LDA gives ScGe₂TaO₈ (No. 119) (remark: doubtful: it includes the strain energy of another functional's geometry) an enthalpy of formation of -2.7 eV per atom.
HSE06 gives Ni₅Pd₃Cu₄Sn₄ (No. 47) an enthalpy of formation of -0.2 eV per atom.
As measured, OsAl (Pm-3m) has a formation enthalpy of -77 kJ/mol (powder, direct synthesis calorimetry). r2SCAN predicts that CsCl-type OsAl has an enthalpy of formation of -0.5 eV per atom.
r2SCAN gives Al5P3As2 (Cm) an enthalpy of formation of -0.7 eV per atom.
HSE06 predicts that cubic elpasolite Cs₂KInCl₆ has an enthalpy of formation of -1.8 eV per atom.
WC predicts that ordered BaTe₀.₂₅Se₀.₇₅ (No. 229) (remark: doubtful: it includes the strain energy of another functional's geometry) has an enthalpy of formation of -1.8 eV per atom.
HSE06+D3(BJ) predicts that a two-dimensional crystal of AuBi₂F₁₂ (No. 2) (1-layer) (remark: doubtful: it includes the strain energy of another functional's geometry) has an enthalpy of formation of -1.5 eV per atom.
PET-MAD-S 1.6 (machine-learned potential) predicts that Ta2W2C3Si (C2/m) has an enthalpy of formation of -0.1 eV per atom.
PET-OMat-S (machine-learned potential) predicts that Pd₂₀Ag₃Au (No. 139) has an enthalpy of formation of 0.0 eV per atom.
r2SCAN+D3(BJ) gives ordered GaTe₀.₅Se₀.₅ (No. 62) an enthalpy of formation of -0.5 eV per atom.
r2SCAN predicts that ordered Al₀.₆₂₅Ga₀.₃₇₅P₀.₂₅Sb₀.₇₅ (No. 6) has an enthalpy of formation of -0.3 eV per atom.
rev-vdW-DF2 predicts that TiNbC₂ (No. 123) (remark: doubtful: it includes the strain energy of another functional's geometry) has an enthalpy of formation of -0.8 eV per atom.
HSE06 predicts that V₅Ga₂Si (No. 140) has an enthalpy of formation of -0.4 eV per atom.
PET-OMAD-S (machine-learned potential) gives Sr₂Ca₂Mg (No. 139) an enthalpy of formation of 0.0 eV per atom.
optPBE-vdW predicts that Ni₃V₂O₈ (No. 64) (remark: doubtful: it includes the strain energy of another functional's geometry) has an enthalpy of formation of -1.8 eV per atom.
r2SCAN gives YZnSn₂ (No. 129) an enthalpy of formation of -0.5 eV per atom.